{"formula": "AgRbS3", "case": "film with its surfaces parallel to the (001) planes, about 10 Å thick (on the ordered crystal's own axes)", "xc": "HSE06 hybrid DFT", "computed smallest direct gap [eV]": 2.344}
{"formula": "In2S3", "sg": "R-3c", "xc": "r2SCAN meta-GGA", "computed smallest direct gap [eV]": 1.234, "experimental value": "In2S3 (β, tetragonal, spinel type, I41/amd): smallest direct gap 2.03 eV"}
{"formula": "CaBa2SeO6 (110) surface", "sg": "Fm-3m", "case": "5.8 Å film", "xc": "HSE06 hybrid DFT", "computed smallest direct gap [eV]": 3.081}
{"formula": "Ba2GeO2Te2 (010) surface", "sg": "P2_1/m", "case": "15.9 Å film", "xc": "HSE06 hybrid DFT", "computed smallest direct gap [eV]": 1.897}
{"formula": "Ag2CdSiS3Te", "sg": "Cm", "xc": "HSE06 hybrid DFT", "computed smallest direct gap [eV]": 1.743, "hole mass (harmonic mean over directions) [m_e]": 0.788}
{"formula": "Zn2Hg2CdSe5 (010) surface", "sg": "Imm2", "case": "8.3 Å film", "xc": "HSE06 hybrid DFT", "computed smallest direct gap [eV]": 1.668}
{"formula": "IrRbTe2", "sg": "R-3m", "xc": "TASK", "computed smallest direct gap [eV]": 1.653}
{"formula": "MgRb2Cl2Br2 (100) surface", "sg": "I4/mmm", "case": "12.5 Å film", "xc": "PBEsol+D3(BJ)", "computed smallest direct gap [eV]": 3.660}
{"formula": "GaAlPSb", "sg": "Cm", "xc": "HISS", "computed smallest direct gap [eV]": 1.236}
{"formula": "TlCaSbCl6 (11-20) surface", "sg": "P312", "case": "10.5 Å film", "xc": "HSE06 hybrid DFT", "computed smallest direct gap [eV]": 4.009}
{"formula": "CuScSrTe3 (110) surface", "sg": "Cmcm", "case": "8.0 Å film", "xc": "WC", "computed smallest direct gap [eV]": 1.316}
{"formula": "CaSnO3", "sg": "R-3", "case": "(11-20) surface, 8.3 Å film", "xc": "HSE06 hybrid DFT", "computed smallest direct gap [eV]": 3.784}
{"formula": "Ca4O3F2 (001) surface", "sg": "C2/m", "case": "14.3 Å film", "xc": "HSE06 hybrid DFT", "computed smallest direct gap [eV]": 5.149}
{"formula": "Sb2SSe2", "sg": "R3m", "case": "two-dimensional (2D) nanosheet, 3 layers", "xc": "HSE03", "computed smallest direct gap [eV]": 0.324, "experimental value": "Sb2SSe2 (alloy, Pnma): band gap 1.25 eV (nanostructure, optical absorption)"}
{"formula": "GaHg2CsTe4", "sg": "I222", "xc": "PBEsol+D3", "computed smallest direct gap [eV]": 1.258}
{"formula": "HfSeHBr", "sg": "R3m", "xc": "HISS+SOC", "computed smallest direct gap [eV]": 3.185, "hole mass (harmonic mean over directions) [m_e]": 0.606}
{"formula": "RhLaGeO (100) surface", "sg": "P4/nmm", "case": "4.1 Å film", "xc": "HSE06 hybrid DFT", "remark": "doubtful: the k-points may have missed a band edge, or a crossing of bands", "computed smallest direct gap [eV]": 1.176}
{"formula": "Sc2SiSe (11-20) surface", "sg": "R-3m", "case": "3.8 Å film", "xc": "HSE12s", "computed smallest direct gap [eV]": 0.959}
{"formula": "Mg2SeTe", "sg": "P3m1", "case": "(11-20) surface, 13.2 Å film", "xc": "r2SCAN meta-GGA", "computed smallest direct gap [eV]": 2.965}
{"formula": "LaAs2 (001) surface", "sg": "P2_1/c", "case": "20.3 Å film", "xc": "HISS+SOC", "computed smallest direct gap [eV]": 1.058}
{"formula": "ordered Ga0.75Al0.25N (11-20) surface", "sg": "R3m", "case": "7.9 Å film", "xc": "r2SCAN meta-GGA", "computed smallest direct gap [eV]": 2.083, "experimental value": "Ga0.75Al0.25N (alloy, P63mc): band gap 3.95 eV (film, 106 nm, 300 K, spectroscopic ellipsometry)"}
{"formula": "SnPb3S4", "sg": "P2_1/m", "xc": "HSE06 hybrid DFT", "computed smallest direct gap [eV]": 1.215}
{"formula": "La2SrS2F4", "sg": "I4/mmm", "xc": "MS0", "computed smallest direct gap [eV]": 2.383}
{"formula": "AlSb (110) surface", "sg": "P4_2/mnm", "case": "13.3 Å film", "xc": "HISS+SOC", "computed smallest direct gap [eV]": 1.381, "experimental value": "bulk AlSb (zincblende, F-43m): smallest direct gap 2.22 eV"}
{"formula": "CsIF6 (11-20) surface", "sg": "R-3", "case": "4.1 Å film", "xc": "r2SCAN meta-GGA", "computed smallest direct gap [eV]": 4.221}
{"formula": "AlNaFr2Cl6", "sg": "Fm-3m", "xc": "HSE06 hybrid DFT", "computed smallest direct gap [eV]": 5.386}
{"formula": "AcBr2I", "sg": "Cmcm", "xc": "HISS", "computed smallest direct gap [eV]": 4.278}
{"formula": "HgCd4Se2Te3 (010) surface", "sg": "R3m", "case": "4.5 Å film", "xc": "SG4", "computed smallest direct gap [eV]": 1.854}
{"formula": "PbSe (10-10) surface", "sg": "P6_3/mmc", "case": "14.6 Å film", "xc": "HSE06 hybrid DFT", "computed smallest direct gap [eV]": 0.667, "experimental value": "bulk PbSe (rocksalt, Fm-3m): smallest direct gap 0.29 eV (300 K)"}
{"formula": "Cd3Hg2SeTe4", "sg": "R3m", "case": "(11-20) surface, 4.5 Å film", "xc": "BEEF-vdW", "computed smallest direct gap [eV]": 1.586}
{"formula": "K2RbCs3Sb2", "sg": "P3m1", "xc": "HSE06 hybrid DFT", "computed smallest direct gap [eV]": 0.978, "hole mass (harmonic mean over directions) [m_e]": 1.197}
{"formula": "Li3BrI2 (010) surface", "sg": "Imm2", "case": "13.1 Å film", "xc": "HSE06 hybrid DFT", "computed smallest direct gap [eV]": 5.367}